SCAN run on Al2 Ga1 In1 N3 Sb1 [P1] finished: calculated energy gap = 0.00 eV
DFT-PBEsol run on WMoTe4 [P21/m], +4.5% uniaxial strain along [100] finished: calculated energy gap = 0.00 eV
HSE06@PBE run on Pb2MoO5 [C2/m], +1% uniaxial strain along [010] finished: calculated energy gap = 3.98 eV; vs experimental value: unstrained Pb2MoO5 (C2/m): band gap 4.25 eV (single crystal, optical absorption edge)
DFT-PBE run on Cd2AsCl [R-3m], at 6 GPa finished: calculated energy gap = 0.00 eV
mBJ run on Hf1 O8 Ti1 Zr2 [C222] finished: calculated energy gap = 4.01 eV
DFT-PBEsol run on N2 V1 W1 [Imm2], biaxial ε_∥ = -1%, (010) plane finished: calculated energy gap = 0.00 eV
HSE06@PBE run on YGa2AlN4 [Pm], -2.4% biaxial strain in the (001) plane, other dimensions held finished: calculated energy gap = 3.16 eV
PBE+D2 run on AlB3N4 [Imm2], at 1 GPa finished: calculated energy gap = 2.13 eV
B3LYP run on ordered Ge0.4Si0.6 [R3m] finished: calculated energy gap = 1.63 eV
DFT-PBE run on Ge1 Hf2 O6 [Immm] finished: calculated energy gap = 0.80 eV
DFT (LDA) run on Hf2 Se5 Te3 Zr2 [Pm], biaxial ε_∥ = -1.2%, (100) plane finished: calculated energy gap = 0.00 eV
DFT-PBEsol run on Ga1 Li2 Pt1 [F-43m], biaxial ε_∥ = +1.5%, (110) plane finished: calculated energy gap = 0.00 eV
rev-vdW-DF2 run on O6 Si2 Sn1 [C2] finished: calculated energy gap = 3.21 eV
DFT-PBE run on ordered Al0.5In0.5N [P3m1] finished: calculated energy gap = 1.11 eV; vs experimental value: Al0.5In0.5N (alloy, wurtzite, P63mc): optical gap 2.56 eV (film, sputtered on sapphire, degenerate n-type 10^20-10^21 cm-3, Burstein-Moss shifted)
PW91 run on Au1 Pt1 [Pm-3m] finished: calculated energy gap = 0.00 eV; vs experimental value: Au0.5Pt0.5 (alloy): band gap 0 eV (metallic, no gap)
revPBE run on Br1 Fe1 P1 Rb1 [Cc] (remark: doubtful) finished: calculated energy gap = 0.00 eV